Calculated properties

formula & symmetry & system & theory & volume [Å³/atom] & measured \\
\hline
alpha-Sn & Fd-3m & +0.8% uniaxial strain along [001] & GFN1-xTB (tight binding) & 34.5 & unstrained Sn (Fd-3m): volume = 34.19 Å³/atom (diffraction) \\
YSb3Te6 & R3m & - & PBE+D3(BJ) & 31.8 & - \\
SrCa6Ge & P4/mmm & - & LDA & 32.7 & - \\
Ru4Ge3C & R3 & - & PBE & 14.1 & - \\
beta-NaFeO2-type ZnGeN2 & - & +0.5% biaxial strain in the (001) plane & PBE & 11.9 & unstrained ZnGeN2 (Pna21): volume = 11.40 Å³/atom (diffraction) \\
Hf3SnO8 & P-43m & - & SevenNet-l3i5 (machine-learned potential) & 11.3 & - \\
SiO2 & Pnma & at 8 GPa & PBE+D3(BJ) & 9.6 & SiO2 (P3221) at ambient pressure: volume = 12.57 Å³/atom (diffraction) \\
Sn3SSe5 & P3m1 & - & rev-vdW-DF2 & 25.7 & - \\
VHfTaC3 & P-3m1 & P-3m1 order with 0% unlike pairs & PET-OMAD-S (machine-learned potential) & 10.6 & - \\
Li3Ga & Fm-3m & - & MACE-MPA-0 (machine-learned potential) & 16.3 & - \\
Re3Ru5 & Pmm2 & - & LDA & 13.6 & - \\
CdI2-type HfSe2 & - & +0.5% biaxial strain in the (0001) plane & vdW-DF2 & 28.2 & - \\
ilmenite-type MgSnO3 & R-3 & - & rigid-ion Morse (force field) & 11.5 & - \\
Cd2Ge2N3I3 & R3 & - & r²SCAN & 24.6 & - \\
Al6NP3Sb2 & P3m1 & - & PBE & 21.9 & - \\
half-Heusler TiCoSb & - & +2.4% uniaxial strain along [110] & r²SCAN & 16.9 & - \\